GGA-PBEsol run on InAsS [P21/m, monoclinic], Te-for-As substitution (Te_As), 1/8 substitution finished: substitution energy = 0.1 eV
HSEsol run on CdSnO3 [Pnma], (100) surface, 11.2 Å film finished: theoretical Eg^dir = 2.433 eV [experimental value: bulk CdSnO3 (Pnma): band gap 3.0 eV (powder)]
HSEsol run on In2GaAl4P7 [Imm2, orthorhombic], neutral Ga on the P site (Ga_P) (next to 4 Al), 28-atom supercell (remark: doubtful: the moment doesn't fit the electron count, so bands are partly filled on this k-mesh) finished: theoretical widest band gap in the vicinity of the Fermi level = 0.523 eV, theoretical energy separation between the highest filled and lowest empty states = 0.000 eV, total spin magnetic moment of the cell = 1.5 μ_B, largest single-site spin moment (m_max) = 0.272 μ_B
r²SCAN run on CaNi2RuO6 [R3, rhombohedral], neutral vacant Ni site (Va_Ni) (site 2 of 2), 40 atoms per supercell, pure elements as reference finished: formation energy = 2.0 eV
PET-OMat-S (machine-learned potential) run on Be2Cd2Zn3S7 [Cm], In substituting for Cd (site 2 of 2), 1 in 6 finished: substitution energy = 0.7 eV
r²SCAN+SOC run on Zr12In3Ga [P4/mmm, tetragonal], neutral vacant Zr site (Va_Zr) (site 2 of 5), 32 atoms per supercell, pure elements as reference (remark: doubtful: it includes the strain energy of another functional's geometry) finished: formation energy = 1.5 eV
MACE-MPA-0 (machine-learned potential) run on Pb4SnTe5 [I4/mmm, tetragonal] finished: K0 = 38 GPa
HSE12s run on BaMgZn2Ga2 [P-3m1, trigonal], (11-20) facet, film thickness 8.8 Å (remark: doubtful: it includes the strain energy of another functional's geometry) finished: specific surface energy = 0.7 J/m^2